DFT results

r2SCAN+rVV10 gives MgGa2Se2S2 in R-3m a calculated E_gap of 1.82 eV.

r2SCAN+rVV10 predicts that Rb5AgI4 in #139 has a calculated E_gap of 2.03 eV.

DFT-HSE06 predicts that LiSrYS3 in #63 has a calculated E_gap of 2.86 eV.

DFT-HSE06 gives Y3InS6 in #146 a calculated E_gap of 2.86 eV.

DD-r2SCANH with spin-orbit coupling gives Cu2CdSiTe2S2 in #42 a calculated E_gap of 1.23 eV.

DFT-HSE06 predicts that Hf2TiO6 in #60 has a calculated E_gap of 5.12 eV.

DFT-HSE06 predicts that CaB2C2 in #140 has a calculated E_gap of 0.99 eV.

DFT-HSE06 predicts that LiZn2GaSe4 in #121 has a calculated E_gap of 2.75 eV.

DFT-HSE06 predicts that AuAlTe2 in #72 has a calculated E_gap of 1.41 eV.

DFT-r2SCAN gives Sc2SeS2 in #12 a calculated E_gap of 1.03 eV.

DFT-r2SCAN predicts that HfMoN in #129 has a calculated E_gap of 0.00 eV.

Experimentally, CuSe3Br (phase not stated) has an optical gap of 2.0 eV (single crystal, 298 K, approximate value, spectral reflectance). DFT-HSE06 gives CuSe3Br in #53 a calculated E_gap of 1.83 eV.

In experiments on Ga2AsP (alloy, F-43m), the band gap is 2.0 eV (300 K). DFT-HSE06 predicts that chalcopyrite Ga2AsP in #122 has a calculated E_gap of 2.05 eV.

G0W0 with spin-orbit coupling predicts that ZnInON in #29 has a calculated E_gap of 1.26 eV.

In experiments on Cs2NaTbCl6 (Fm-3m), the optical gap is 5.08 eV (nanostructure, UV-vis absorption). DFT-HSE06 predicts that elpasolite Cs2NaTbCl6 (remark: 4f levels left out) has a calculated E_gap of 6.55 eV.

In the lab, SrSb2O6 (P-31m) shows a band gap of 5.0 eV (powder, optical). DFT-HSE06 gives PbSb2O6-type SrSb2O6 a calculated E_gap of 4.90 eV.

G0W0 with spin-orbit coupling gives Ti9GeO20 in #12 a calculated E_gap of 3.39 eV.

r2SCAN+U gives Zn2W3O8 in P63mc a calculated E_gap of 2.70 eV.

DFT-HSE06 predicts that RbW2O6 in R3m has a calculated E_gap of 0.40 eV.

DFT-HSE06 gives HfZrS6 in #6 a calculated E_gap of 1.97 eV.

DFT-HSE06 predicts that Sn3WO6 in #148 has a calculated E_gap of 1.18 eV.

DFT-HSE06 gives CdGeO3 ilmenite a calculated E_gap of 3.22 eV.

DFT-HSE06 gives Ba2LuCuO4 in #123 a calculated E_gap of 3.20 eV.

r2SCAN+rVV10 gives Y5SiTe4 in #87 a calculated E_gap of 0.00 eV.

r2SCAN+rVV10 gives Li2MgH4 in #55 a calculated E_gap of 4.10 eV.

r2SCAN+rVV10 gives Mg2HgCdSe4 in #82 a calculated E_gap of 1.61 eV.

DFT-r2SCAN predicts that La5AlSi2O13 in Pm has a calculated E_gap of 4.93 eV.

DD-r2SCANH with spin-orbit coupling gives Tl2PbZrS4 in #15 a calculated E_gap of 1.45 eV.

DFT-HSE06 gives GeSb4Se4 in #164 (remark: without spin-orbit coupling) a calculated E_gap of 0.00 eV.

DFT-HSE06 predicts that Cd2GeS4 in I-42m has a calculated E_gap of 3.00 eV.

DFT-HSE06 gives KSc2F7 in #65 a calculated E_gap of 8.35 eV.

DFT-PBEsol predicts that Sr3In in #176 has a calculated E_gap of 0.00 eV.